Computed values

Calculations on a slab model of the (0001) surface of Zr-Cu-Zn compound Zr$_{2}$CuZn$_{6}$ (thickness ≈ 11 Å, indices referred to the ordered cell, Ag substituted for the outermost Zn) with r²SCAN yield an electronic density of states near the Fermi level (within about 0.2 eV) of 0.574 states/eV per atom.
With PET-OMat-S (machine-learned potential), we obtain for a neutral Li vacancy in orthorhombic lithium magnesium iodide Li$_{2}$MgI$_{4}$ (Cmmm, No. 65) (42-site supercell, all Δμ = 0 relative to the elemental phases) a defect formation enthalpy ΔH$_{f}$ of 1.87 eV.
Calculations on trigonal Ag-In compound Ag$_{9}$In$_{5}$ (P3m1, No. 156) with MS2 (remark: doubtful: it includes the strain energy of another functional's geometry) yield a ΔH$_{f}$ of 0.06 eV/atom.
With r²SCAN, we obtain for monoclinic lead cadmium sulfide Pb$_{5}$CdS$_{6}$ (C2/m, No. 12) a unit-cell parameter a of 7.253 Å, a unit-cell parameter b of 12.44 Å and a c-axis lattice parameter of 7.253 Å.
With GGA-PBEsol, we obtain for the monoclinic magnesium silver indium selenide MgAgInSe$_{3}$ (010) surface (Cm, No. 8) (6.4 Å thick film) a surface energy γ of 0.40 J/m^2.
With HSE06, we obtain for monoclinic barium bismuth oxide (C2/m, No. 12) a calculated widest band gap in the vicinity of the Fermi level of 0.925 eV and a calculated energy separation between the highest filled and lowest empty states of 0.925 eV.
Calculations on monoclinic Ta-Pt-Pd compound Ta$_{2}$PtPd$_{4}$ (C2/m, No. 12) with PET-OMAD-S (machine-learned potential) yield a ΔH$_{f}$ of -0.56 eV/atom.
With HISS, we obtain for orthorhombic magnesium cadmium oxide MgCdO$_{2}$ (Pmmn, No. 59) a calculated band gap E$_{g}$ of 3.50 eV.
With r²SCAN, we obtain for a neutral La vacancy (next to 1 S, 2 Se and 3 Te) in monoclinic La$_{4}$Te$_{2}$SeS (P2/m, No. 10) (32-atom simulation cell) an avg. 1NN radial relaxation around the defect (+ outward, − inward) of -0.018 Å and a max. displacement of host atoms of 0.124 Å.
With B3LYP, we obtain for a neutral Si vacancy in rutile-type silicon dioxide (24-atom simulation cell) (remark: doubtful: the moment doesn't fit the electron count, so bands are partly filled on this k-mesh) a calculated widest band gap in the vicinity of the Fermi level of 6.498 eV, a calculated energy separation between the highest filled and lowest empty states of 0.000 eV, a net magnetic moment of the simulation cell (spin only) of 3.75 μB and a largest local spin magnetic moment μ$_{spin}$ of 0.516 μB. Measurements on undoped SiO2 (P42/mnm) find an optical gap of 8.75 eV (single crystal, 290 K, optical absorption threshold).
Calculations on a two-dimensional (2D) nanosheet of trigonal tin platinum selenide Sn$_{2}$PtSe$_{6}$ (P$\bar{3}$1m, No. 162) (1L nanosheet) with HSEsol yield a calculated smallest direct gap of 2.196 eV.
With SevenNet-0 (machine-learned potential), we obtain for PbSn4SeTe4 (I4/mmm) a bulk elastic modulus of 37 GPa.
With HSE06, we obtain for a Ga-for-Ta substitution in rock salt tantalum monocarbide (sublattice concentration 1/27) an electronic density of states near the Fermi level (within about 0.4 eV) of 0.227 states/eV per atom.
Calculations on an In-for-Co substitution in cubic barium uranium cobalt oxide Ba$_{2}$UCoO$_{6}$ (Fm$\bar{3}$m, No. 225) (sublattice concentration 1/4) with PBEsol+U yield a net magnetic moment of the simulation cell (spin only) of 10 μB and a largest local spin magnetic moment μ$_{spin}$ of 2.562 μB.
With r2SCAN+SOC, we obtain for monoclinic Y-Ru-Ir compound Y$_{4}$RuIr (C2/c, No. 15) an electronic density of states near the Fermi level (within about 0.4 eV) of 0.751 states/eV per atom.
Calculations on a neutral Ga vacancy (site 2 of 3) in rhombohedral gallium aluminum nitride Ga$_{3}$AlN$_{4}$ (R3m, No. 160) (32-atom simulation cell) with DD-PBE0 yield a calculated widest band gap in the vicinity of the Fermi level of 1.573 eV, a calculated energy separation between the highest filled and lowest empty states of 1.573 eV, a net magnetic moment of the simulation cell (spin only) of 3 μB and a largest local spin magnetic moment μ$_{spin}$ of 0.674 μB. In experiments on Al0.25Ga0.75N (alloy, amorphous), the optical gap is 4.1 eV (film, from transmission cutoff near 300 nm, UV-visible transmission).
With GGA-PBEsol, we obtain for tetragonal Co-Pt-Ni compound CoPt$_{4}$Ni$_{4}$ (I4/mmm, No. 139) a min. optical phonon freq. at Γ (imag. as negative) of 80.36 cm⁻¹.
Calculations on rhombohedral lanthanum yttrium scandium oxide La$_{2}$YScO$_{6}$ (R3, No. 146) with HSE12 yield a calculated widest band gap in the vicinity of the Fermi level of 5.867 eV and a calculated energy separation between the highest filled and lowest empty states of 5.867 eV.
With PBEsol+D3(BJ), we obtain for the (0001) surface of Ca2Mg4Zn (R-3m) (7.4 Å film) (remark: doubtful) an electronic density of states near the Fermi level (within about 0.2 eV) of 0.564 states/eV per atom.
Calculations on orthorhombic cadmium zinc selenide Cd$_{2}$ZnSe$_{3}$ (Imm2, No. 44) with LDA (remark: doubtful: it includes the strain energy of another functional's geometry) yield a ΔH$_{f}$ of -0.55 eV/atom.
With GGA-PBEsol, we obtain for hexagonal ruthenium boride Ru$_{2}$B$_{3}$ (P6$_{3}$/mmc, No. 194) an electronic density of states near the Fermi level (within about 0.4 eV) of 0.216 states/eV per atom.
With HSE06, we obtain for the trigonal AlBNP (11$\bar{2}$0) surface (P3m1, No. 156) (9.5 Å thick film) a calculated smallest direct gap of 2.455 eV.
Calculations on monoclinic Cs$_{2}$Mg$_{2}$KTlTe$_{4}$ (Cm, No. 8) with PET-OMAD-S (machine-learned potential) yield an average volume per atom of 40.3 Å3/atom.
Calculations on monoclinic Y$_{5}$ScAs$_{3}$Te$_{3}$ (Cm, No. 8) with rMS-RPBEl yield an electronic density of states near the Fermi level (within about 0.4 eV) of 0.383 states/eV per atom.